[DFT-r2SCAN] rutile (TiO2), (001) slab, 5.8 Å thick film: IP = 7.13 eV [measured: ionisation energy 7.36 eV (single crystal, (001) face, photoelectron spectroscopy)]
[HSE06@PBE] zincblende ZnSe, (110) slab, 8.1 Å thick film: IP = 6.42 eV [measured: ionisation energy 6.82 eV ((110) face)]
[DFT-r2SCAN] Al2 As5 B3 (C2), (100) slab, 4.1 Å thick film: IP = 4.73 eV
[HSE06@PBE] B3 AlAs, (110) slab, 6.1 Å thick film: IP = 5.77 eV [measured: AlAs (F-43m): ionisation energy 6 eV]
[DFT-PBEsol] α-V2O5, (010) slab, 11.5 Å thick film: IP = 6.59 eV
[DFT-PBE] As2 Ga3 N1 (P3m1), (11-20) slab, 3.7 Å thick film: IP = 5.38 eV
[DFT-PBE] Al3 As3 Ga2 P2 (Imm2), (100) slab, 8.0 Å thick film: IP = 5.35 eV
[DFT-PBE] Cd2 S3 Se2 Zn3 (R3m), (11-20) slab, 5.9 Å thick film: IP = 5.91 eV
[HSE06@PBE] Al1 As3 B1 Ga1 (P3m1), (11-20) slab, 7.7 Å thick film: IP = 5.43 eV
[HSE06@PBE] α-GeS, isolated sheet, 1-layer slab: IP = 5.31 eV [measured: GeS (orthorhombic (GeS-type, Pnma)): ionisation energy 5.7 eV (photoemission)]
[DFT-PBEsol] In3 S1 Te2, isolated sheet: IP = 5.69 eV
[DFT (LDA)] Mg1 O3 Zn2 (Imm2), (010) slab, 19.4 Å thick film: IP = 6.47 eV
[DFT-PBEsol] Cl2 I1 Li3 (I4/mmm), (100) slab, 7.8 Å thick film: IP = 5.19 eV
[DFT-PBEsol] MgZn4S5 (I-4), (100) surface, 17.1 Å film: IP = 6.05 eV
[PBEsol+D3(BJ)] F4 La1 Rb1 (R-3m), (11-20) slab, 4.2 Å thick film: IP = 7.03 eV
[optB86b-vdW+U] O3 Sn1 Zn1 (C2/m), (100) slab, 12.6 Å thick film: IP = 6.41 eV